- CdMg3STe3 [R3m]: PBEsol volume per atom 31 Å³ per atom
- LiSrBi [P63/mmc, No. 194]: LDA volume per atom 27 Å³ per atom
- CdHgZn2Se4 [P3m1, No. 156]: Stillinger-Weber (force field) volume per atom 25 Å³ per atom
- CsRbSe [P4/nmm]: PBEsol volume per atom 41 Å³ per atom
- InGa4AlSb6 [P3m1]: HISS+SOC volume per atom 29 Å³ per atom
- ordered CuGa0.5In1.5 [P-4m2, No. 115]: MACE-MPA-0 (machine-learned potential) volume per atom 21 Å³ per atom
- ZrAgGa2 [P4/mmm]: MACE-MPA-0 (machine-learned potential) volume per atom 18 Å³ per atom
- MgCd2Nd [Fm-3m, No. 225]: HSE06 volume per atom 26 Å³ per atom
- BaSrCa2P2O [I4mm, No. 107], uniaxial strain ε = +0.5% along [001]: PBEsol volume per atom 24 Å³ per atom
- BaInSb [Cmc21, No. 36]: rev-vdW-DF2 volume per atom 39 Å³ per atom
- Sc2TaC2 [C2/c, No. 15]: r2SCAN+SOC volume per atom 15 Å³ per atom
- In5GaAsPSb4 [Cm]: optB88-vdW volume per atom 33 Å³ per atom
- La2PtAl [Amm2]: PET-MAD-S 1.6 (machine-learned potential) volume per atom 27 Å³ per atom
- In3GaS4Te2 [P1, No. 1]: SCAN+rVV10 volume per atom 29 Å³ per atom
- MgZr3N [Pmmm, No. 47]: GAM volume per atom 19 Å³ per atom
- PtB [P63/mmc]: HSE06 volume per atom 11 Å³ per atom [lab value: volume 9.91 Å³/atom (diffraction)]